{"formula": "Ga2AlSbAs2", "sg": "C222", "xc": "HSE06", "theoretical VBM–CBM gap [eV]": 0.00}
{"formula": "ordered GaP0.4As0.6", "sg": "C2", "case": "same cell size and shape as In5P2As3", "xc": "SevenNet-0 (machine-learned potential)", "remark": "without LO-TO splitting", "highest Γ-point phonon frequency [cm-1]": 254}
{"formula": "KNi2Se2", "sg": "I4/mmm", "case": "at 12 gigapascals", "xc": "LDA", "theoretical VBM–CBM gap [eV]": 0.00, "observed": "KNi2Se2 (I4/mmm) at ambient pressure: band gap = 0 eV (metallic, no gap)"}
{"formula": "B6MoTi2", "sg": "P6/mmm", "xc": "r2SCAN", "N(E) within ~0.2 eV of EF [states/eV per atom]": 0.329}